DFT results

Formula, Space group, Case, experiment, Theory, Remark, Result
Al3PAs2, P3m1, -, -, PBE0+D3(BJ), -, calculated maximum gap around the Fermi energy 2.854 eV; calculated HOMO-LUMO gap 2.854 eV
Si5P6O25, R-3, "neutral vacant oxygen site (Va_O) (site 3 of 5), supercell of 36 atoms", -, r2SCAN, -, calculated maximum gap around the Fermi energy 6.171 eV; calculated HOMO-LUMO gap 6.171 eV
sodium bismuth titanate, R3, -, "NaBiTi2O6 (alloy, R3c): band gap 3.26 eV (diffuse reflectance)", PBE0, -, calculated maximum gap around the Fermi energy 4.833 eV; calculated HOMO-LUMO gap 4.833 eV
ordered BiSbTe2.5Se0.5, P1, "neutral vacant tellurium site (Va_Te) (site 3 of 5), supercell of 30 atoms", -, PBEsol0, -, calculated maximum gap around the Fermi energy 1.258 eV; calculated HOMO-LUMO gap 1.258 eV
Ga4GeS8, C2/m, "As substituting for S (next to 2 Ga and 1 Ge), 1 in 24", -, HSE06@PBE, -, calculated maximum gap around the Fermi energy 0.927 eV; calculated HOMO-LUMO gap 0.927 eV; M_tot per cell 1 μB; largest local magnetic moment (spin contribution) 0.248 μB
Hg2ZnTe3, P1, -, -, HSEsol, -, calculated maximum gap around the Fermi energy 0.432 eV; calculated HOMO-LUMO gap 0.432 eV
boron nitride, Fmm2, with +0.75% equibiaxial strain applied parallel to (010), "unstrained BN (hexagonal, P63/mmc): band gap 6.0 eV", rev-vdW-DF2, -, calculated maximum gap around the Fermi energy 3.311 eV; calculated HOMO-LUMO gap 3.311 eV
wurtzite boron arsenide, -, "neutral vacant boron site (Va_B), supercell of 36 atoms", "undoped BAs (cubic (zinc blende), F-43m): band gap 1.82 eV (single crystal, 300 K, UV-visible absorption)", LDA, -, calculated maximum gap around the Fermi energy 0.645 eV; calculated HOMO-LUMO gap 0.000 eV
ordered In0.5Al1.5O3, R-3, -, -, PBEsol, -, calculated maximum gap around the Fermi energy 3.759 eV; calculated HOMO-LUMO gap 3.759 eV
AlB5N6, Cm, "nitrogen-site carbon (C_N) (site 2 of 6), site fraction 1/18", -, rVV10, doubtful, calculated maximum gap around the Fermi energy 0.988 eV; calculated HOMO-LUMO gap 0.000 eV
ordered PbS0.25Se0.75, Pmmm, "neutral sulfur-on-selenium antisite defect (S_Se) (site 1 of 2), supercell of 32 atoms", -, PBE0@PBE, -, calculated maximum gap around the Fermi energy 1.147 eV; calculated HOMO-LUMO gap 1.147 eV
ordered In1.5Al0.5O3, R3, "neutral vacant indium site (Va_In) (site 3 of 3), supercell of 40 atoms", -, optB88-vdW, -, calculated maximum gap around the Fermi energy 1.656 eV; calculated HOMO-LUMO gap 0.000 eV